First-principles data

[HSE06@PBE] CaCd2Sb2 (P-3m1) (remark: doubtful: the step to a band edge, which was taken from another method's bands, may not hold here): computed band gap = 0.5 eV
[GGA-PBE] SnSiO₄ (Cmmm), (010) biaxial strain, ε = -0.5%: computed smallest direct gap = 2.233 eV
[r²SCAN] VSn₂S₆ (P3̄m1) (remark: doubtful: it includes the strain energy of another functional's geometry): formation energy = -0.6 eV/atom
[HSE06@PBE] 3C-SiC, (001) biaxial strain, ε = +3%: computed band gap = 1.8 eV [measured: unstrained SiC (β (cubic, diamond-type), F-43m): band gap 2.2 eV]
[SevenNet-l3i5 (machine-learned potential)] V₇WCN₅ (Amm2): volume = 10 Å³/atom
[HSE06@PBE] Zn₂SnGeO₆ (R3): computed band gap = 3.3 eV
[GGA-PBEsol] Cu₂InGaO₄ (C2/m), 7.5 GPa (remark: doubtful): hole mass (harmonic mean over directions) = 2.037 m_e
[EAM (force field)] PdNi (Pmmn) (remark: without LO-TO splitting): highest zone-center phonon = 254 cm-1
[GGA-PBE] NbMo₃N₄ (P6̄m2), (0001) biaxial strain, ε = +1%: strain normal to the (0001) plane = -0.523 %
[PET-OMAD-S (machine-learned potential)] In₃Ga₂AsN₆ (P3m1) (remark: without LO-TO splitting): highest zone-center phonon = 670 cm-1
[Tersoff (force field)] zinc-blende SiGe, (110) biaxial strain, ε = +1.2% (remark: without LO-TO splitting): highest zone-center phonon = 442 cm-1 [measured: Si0.5Ge0.5 (diamond-type random alloy, Fd-3m): highest zone-centre phonon 490 cm⁻¹ (film, 300 K, Raman scattering)]
[GGA-PBEsol] CuGaO2 (P3m1): volume = 12 Å³/atom [measured: CuGaO2 (R-3m): volume 11.32 Å³/atom (diffraction)]